First-principles data

formula	symmetry	case	theory	remark	result	observed
Ti2SiWC4	P3m1, No. 156	-	r2SCAN	-	incompressibility 201 GPa	-
Ce2AsCl2I	P4mm, No. 99	-	PBEsol	-	formation energy -1.60 eV atom⁻¹	-
ZnTiCl6	R-3	-	r2SCAN	-	calculated density 3.091 g/cc; average nearest-neighbor distance ⟨dNN⟩ 2.366 Å; length of lattice vector a 6.071 Å; unit cell dimension c 16.46 Å; avg. NN distance at the Cl site (2 neighbors) 2.407 Å	-
WCo2Pt	P4/mmm, No. 123	-	PBEsol	-	average band velocity magnitude at EF 2.210 10⁵ m/s; GH 153.1 GPa; VRH-averaged elastic modulus E 394.5 GPa; C11 490.7 GPa; C12 223.5 GPa; C13 237.3 GPa	-
EuSrTi2O6	I-42m	at 6 GPa	HSE06	-	maximum spin magnetic moment on a single atom 6.612 Bohr magnetons	-
Y2Pt10Cd3Ga	Amm2, No. 38	-	r2SCAN	-	calculated density 15.47 g/cc; average nearest-neighbor distance ⟨dNN⟩ 2.780 Å; length of lattice vector a 5.860 Å; length of lattice vector b 5.864 Å; unit cell dimension c 15.84 Å; avg. NN distance at the Cd site (12 neighbors) 2.861 Å	-
LaNiAl	P-6m2, No. 187	-	MS-PBEl	-	density of states N(E) averaged over approximately EF ± 0.2 eV 0.922 states/eV per atom; average band velocity magnitude at EF 3.682 10⁵ m/s	-
Sn3CuAu2	R-3c, No. 167	-	WC	-	atomic volume 21.5 Å^3/atom	-
RbCuSi2	P42/mmc, No. 131	-	PBEsol	doubtful: it relaxed to a cell whose proportions differ from the given one's by over 8%	direction-averaged hole mass mh (harmonic mean) 0.206 mₑ	-
Hf2Zr2S5Se3	Pm	-	r2SCAN+D3(BJ)	-	length of lattice vector a 6.385 Å; length of lattice vector b 3.688 Å; unit cell dimension c 12.02 Å; calculated density 5.496 g/cc; average nearest-neighbor distance ⟨dNN⟩ 2.573 Å; interaxial angle β in the conventional cell 90.59 °	-
Ta5Pd2	I4/mmm	-	EAM (force field)	-	atomic volume 17.5 Å^3/atom	-
ordered SrS0.25Se0.75	P4/mmm, No. 123	-	CAM-B3LYP	-	calculated smallest valence-to-conduction band gap at the same k-point 6.015 eV	-
PtPd6Au	P4/mmm, No. 123	-	HSE06	-	density of states N(E) averaged over approximately EF ± 0.2 eV 0.912 states/eV per atom	-
HfIrGa5	P4/mmm, No. 123	-	r2SCAN+D3(BJ)+SOC	-	calculated energy gap 0.00 eV	-
C5FeO5	C2/c	at 3 GPa	rVV10	-	atomic volume 13.0 Å^3/atom	C5FeO5 (C2/c) at ambient pressure: volume 16.01 Å³/atom (diffraction)
Al2O3	P63/mmc, No. 194	-	HSE06	-	calculated smallest valence-to-conduction band gap at the same k-point 6.254 eV; GH 124.4 GPa; VRH-averaged elastic modulus E 317.5 GPa; C11 406.9 GPa; C12 232.7 GPa; C13 110.7 GPa	Al2O3 (R-3c): band gap 8.8 eV, shear modulus 163 GPa (ceramic, pore-free); Al2O3 (phase not stated): Young's modulus 400 GPa (fiber)
LuVPO	Pmma, No. 51	-	r2SCAN	-	formation energy -1.94 eV atom⁻¹	-
MnCo2InN	P4/mmm, No. 123	-	MACE-MPA-0 (machine-learned potential)	without LO-TO splitting	top zone-centre optical mode 477 cm-1	-
gamma-PbGe4O9	-	+3.6% uniaxial strain along [100]	HSE06	-	calculated smallest valence-to-conduction band gap at the same k-point 5.347 eV	-
HgInAsSe	R3m, No. 160	+3.38% shear strain between [1-100] and [11-20]	HLE16	doubtful: so small a gap may close between the k-points	onset of the high-absorption region (α ≥ 10/μm) 1.685 eV; optical reflectance for 589 nm light 31.48 %; refractive index at 589 nm 3.368; extinction coefficient κ (λ = 589 nm) 0.764; refractive index at 193 nm 1.399; extinction coefficient κ (λ = 193 nm) 1.410	-
CS14	R-3m, No. 166	-	LDA	-	conduction-band effective mass 0.44 mₑ	-
AlBNAs	P3m1, No. 156	-	PBEsol	-	formation energy -0.38 eV atom⁻¹	-
HfZr3O8	P1	-	r2SCAN	-	length of lattice vector a 5.059 Å; length of lattice vector b 5.084 Å; unit cell dimension c 5.271 Å; calculated density 7.107 g/cc; average nearest-neighbor distance ⟨dNN⟩ 2.066 Å	-
Au2InSn	R3m, No. 160	-	MACE-MPA-0 (machine-learned potential)	-	formation energy -0.15 eV atom⁻¹	-